DFT results

| Crystal | Symmetry | System | Functional | Remark | Result | measured |
|---|---|---|---|---|---|---|
| wurtzite gallium monoarsenide | - | -1.5% biaxial strain in the (11-20) plane, other dimensions held | PBEsol | - | elastic strain energy 6.085 meV per atom; half-trace of the in-plane stress tensor (compression negative) -2.761 GPa | - |
| Ga5P2As2Sb | #119 | - | PET-OMAD-S (machine-learned potential) | without LO-TO splitting | maximum zone-center phonon frequency (no LO-TO splitting) 341 cm⁻¹ | - |
| NaAgZnSiTe4 | #82 | - | PBEsol | - | stiffness matrix element C44 0.93 GPa; frequency of the highest optical mode at Γ in the computed cell 344.8 cm⁻¹; Poisson's ratio (Hill) 0.448 | - |
| NaNiO2 | P21/c | - | HSE12s | - | maximum site-projected spin moment 0.988 μB | NaNiO2 (monoclinic Jahn-Teller distorted layered structure, C2/m): ordered moment 1 μB (powder, for Ni, neutron diffraction) |
| Mn2AuGe | #123 | - | r2SCAN+SOC | - | density of states N(E) averaged over approximately EF ± 0.2 eV 0.375 states/eV per atom; maximum site-projected spin moment 4.040 μB; maximum absolute m_orb over all atomic sites 0.024 μB | - |
| In2GaAlSe4 | #5 | +1.5% biaxial strain in the (001) plane | r²SCAN | - | distance from gallium to the furthest atom in its first coordination sphere 2.427 Å; relative change in the (001) interplanar spacing -1.437 % | - |
| HgMn3S2Te2 | #160 | - | r²SCAN | not the ground state; doubtful: two programs disagree under PBEsol | c-axis lattice parameter 41.90 Å | - |
| MgSn | Pm-3m | - | r2SCAN+SOC | doubtful | avg. Fermi velocity vF 13.38 10⁵ m/s | - |
| Cd2Mg2S3Se | #25 | - | PBEsol | without LO-TO splitting | maximum zone-center phonon frequency (no LO-TO splitting) 365 cm⁻¹ | - |
| Mo2BGe | P63/mmc | - | PET-OMat-S (machine-learned potential) | - | bulk modulus 201 GPa | - |
| CsN2 | #139 | - | rev-vdW-DF2 | - | density of states N(E) averaged over approximately EF ± 0.2 eV 0.663 states/eV per atom; avg. Fermi velocity vF 3.737 10⁵ m/s | - |
| ordered Zr0.5Hf0.5Ru | #225 | - | r²SCAN | - | ΔHf -0.80 eV/atom | - |